First-principles data

Formula  Symmetry  System  Theory  Remark  Average volume per atom [A^3/atom]  expt.
BNbO4  F-43m  -  MACE-MPA-0 (machine-learned potential)  -  18.6  BNbO4 (I41/amd): volume = 8.81 Å³/atom (diffraction)
HfZr2Ru3Fe3Si3  Imm2  -  r²SCAN+rVV10  -  13.7  -
W6AlGa2C3  Cm  -  r²SCAN+SOC  -  13.0  -
ZrTi2Pt3Si3  P3m1  biaxially strained by +2% in the (0001) plane  DFT (PBEsol)  -  17.7  -
La2Rh3Ge  R-3m  -  r²SCAN+SOC  -  19.0  -
Li2Cd2PSb  R3m  -  DFT (r2SCAN)  -  21.8  -
SrAl4S7  C2/c  -  PET-MAD-S 1.6 (machine-learned potential)  -  24.4  -
ZrV5Au2  P-4m2  -  hybrid DFT (HSE06)  -  15.3  -
Al2AsSb  R3m  +3% uniaxial strain along [0001]  DFT (r2SCAN)  -  26.6  -
MgTi5  P-6m2  at 15 GPa  r²SCAN+D3(BJ)-ATM  -  15.7  -
HgMn3S2Te2  R3m  -  hybrid DFT (HSE06)  not the ground state  28.1  -
Mg2Si2PSbAs2  C2  -  vdW-DF3-opt1  -  24.1  -
MgCd3S2Se2  R3m  -  AM05  -  26.2  -
SrSnSSe  Pmm2  -  WC  -  27.3  -
ordered ZnS0.25Te0.75  R3m  -  DFT (PBEsol)  -  25.7  -
PdZn5  P2/m  -  DFT (PBEsol)  -  13.7  -